At the r2SCAN level, cubic NbTi3N (space group Pm-3m, cubic) shows a volume of 14.5 Å³ per atom. At the r2SCAN level, orthorhombic Ni3Pt3TiHf (space group Fmmm, orthorhombic) (at 1.5 GPa) shows a lattice constant a of 7.555 Å, a lattice constant b of 7.692 Å, a lattice constant c of 15.18 Å, a density of 14.87 g/cm³, a mean distance to the nearest neighbour of 2.630 Å and a shortest distance from Ni to its first shell of neighbours of 2.616 Å. According to SevenNet-0 (machine-learned potential), tetragonal MgAu4Ca5 (space group P4/mmm, tetragonal) has a lowest optical phonon at the zone centre (negative if imaginary) of 26.07 cm⁻¹. At the LDA level, L12 Ir3V (at 2 GPa) shows a density of states within about 0.2 eV of the Fermi level of 0.550 states/eV per atom, a mean Fermi velocity of 4.820 10⁵ m/s, a shear modulus (Hill average) of 252.2 GPa, a Young's modulus (Hill average) of 620.2 GPa, an elastic constant C11 of 636.1 GPa and an elastic constant C12 of 255.1 GPa. According to PBEsol, orthorhombic CoCaF5 (space group Immm, orthorhombic) (remark: doubtful: it relaxed to a cell whose proportions differ from the given one's by over 8%) has a formation energy of -2.68 eV per atom. At the rSCAN level, trigonal Al2BN2P (space group P3m1, trigonal) (remark: doubtful: it includes the strain energy of another functional's geometry) shows a formation energy of -0.86 eV per atom. According to rev-vdW-DF2, rhombohedral SnSe2 (space group R-3m, rhombohedral) has a shear modulus (Hill average) of 15.30 GPa, a Young's modulus (Hill average) of 38.82 GPa, an elastic constant C11 of 95.50 GPa, an elastic constant C12 of 25.02 GPa, an elastic constant C13 of 12.88 GPa and an elastic constant C33 of 22.63 GPa. At the r2SCAN+D3(BJ) level, cubic SnAuSb (space group F-43m, cubic) shows a formation energy of 0.04 eV per atom. At the optB88-vdW level, rhombohedral Ga6InAs6Sb (space group R3m, rhombohedral) (at 8 GPa) (remark: doubtful: the gap is so narrow that the bands may be crossed or inverted) shows a theoretical smallest direct gap of 0.070 eV. At the vdW-DF3-opt1 level, face-centered cubic W shows a density of states within about 0.2 eV of the Fermi level of 1.258 states/eV per atom and a mean Fermi velocity of 4.982 10⁵ m/s. At the HSE06 level, LiBaYICl5 (space group P1) (on the lattice of LiBaBiICl5) shows a theoretical smallest direct gap of 5.374 eV. According to rev-vdW-DF2, triclinic CH2N4 (space group P1, triclinic) has a volume of 10.2 Å³ per atom. According to HSE12s, orthorhombic CuAgPtCo (space group Pmm2, orthorhombic) (on the lattice of CoNiAgCu) has a magnetic moment of 0.70 μB per atom. At the r2SCAN level, tetragonal InYOTe2 (space group P4/nmm, tetragonal) shows an elastic constant C33 of 37.70 GPa, an elastic constant C44 of 11.83 GPa, a Poisson's ratio (Hill average) of 0.306, a longitudinal speed of sound in a polycrystal of 3.225 km/s, a transverse speed of sound in a polycrystal of 1.705 km/s and an elastic Debye temperature of 190.2 K. At the PBEsol level, BeZnTe2 (space group Pm) (remark: doubtful) shows an electron effective mass of 0.38 electron masses. According to PET-MAD-S 1.6 (machine-learned potential), trigonal LaAg3As2 (space group P-3m1, trigonal) has an elastic constant C44 of 19.90 GPa, a Poisson's ratio (Hill average) of 0.373, a longitudinal speed of sound in a polycrystal of 3.563 km/s, a transverse speed of sound in a polycrystal of 1.602 km/s and an elastic Debye temperature of 194.8 K. At the r2SCAN level, Ir3PtPd (space group R3m) (at 2.5 GPa) shows a density of states within about 0.2 eV of the Fermi level of 1.223 states/eV per atom. According to HSE06, hexagonal GaInS3 (space group P61, hexagonal) (-2% biaxial strain in the (0001) plane) has a theoretical band gap of 3.27 eV. In the lab, unstrained GaInS3 (P61) shows a band gap of 2.73 eV (imaging spectroscopic ellipsometry). At the PBEsol+D3 level, Zn2SSe (space group P-4m2) (remark: doubtful: it includes the strain energy of another functional's geometry) shows an energy relative to the Cm structure of 0.540 meV/atom. At the HISS level, Co2Pt2Ni3Al7 (space group P4/mmm) (on the lattice of Ir2Pt2Ni3Al7) shows a density of states within about 0.4 eV of the Fermi level of 0.252 states/eV per atom. According to vdW-DF3-opt2, tetragonal CSn4 (space group I41/amd, tetragonal) has a theoretical band gap of 0.00 eV. At the r2SCAN level, orthorhombic Bi2Cd6Ti15As (space group Fmmm, orthorhombic) shows a volume of 18.0 Å³ per atom. According to r2SCAN, orthorhombic Zn2NiIr2OsTa2 (space group C222, orthorhombic) has a volume of 14.5 Å³ per atom. According to r2SCAN, monoclinic Ni4Co3Hf2 (space group C2/m, monoclinic) (-2.4% biaxial strain in the (010) plane) has a lattice constant a of 4.486 Å, a lattice constant b of 8.267 Å, a lattice constant c of 6.163 Å, a density of 11.62 g/cm³, a mean distance to the nearest neighbour of 2.387 Å and a shortest distance from Ni to its first shell of neighbours of 2.335 Å. At the PET-MAD-S 1.6 (machine-learned potential) level, tetragonal HgPb4S5 (space group I4/mmm, tetragonal) shows a volume of 26.1 Å³ per atom. According to HSE12s, rhombohedral TaNi2ScO6 (space group R3, rhombohedral) has a magnetic moment of 0.00 μB per atom. At the PBEsol level, Ag4Cl2IBr (space group I-4) shows an electron effective mass of 0.20 electron masses. At the Stillinger-Weber (force field) level, Zn8S5Se2Te (space group P3m1) (+1.5% biaxial strain in the (0001) plane) shows a volume of 22.2 Å³ per atom. At the SOGGA level, tetragonal Cd2TeSO8 (space group P-4m2, tetragonal) (at 1 GPa) (remark: doubtful: the cell may not be fully relaxed) shows a hole mass (harmonic mean over directions) of 9.239 m_e. At the r2SCAN+rVV10 level, trigonal FeGe2C6P6 (space group P-3, trigonal) (on the lattice of FePb2C6P6) shows a bulk modulus of 2 GPa. According to WC, PtAg3 (space group P63/mmc) (started as Cmcm) (remark: doubtful: it includes the strain energy of another functional's geometry) has a formation energy of 0.18 eV per atom. At the r2SCAN level, PdSn3 (space group Cmce) (+3% biaxial strain in the (100) plane, other dimensions held) shows a mean distance to the nearest neighbour of 2.865 Å, a shortest distance from Pd to its first shell of neighbours of 2.847 Å and a longest distance from Pd to its first shell of neighbours of 2.953 Å.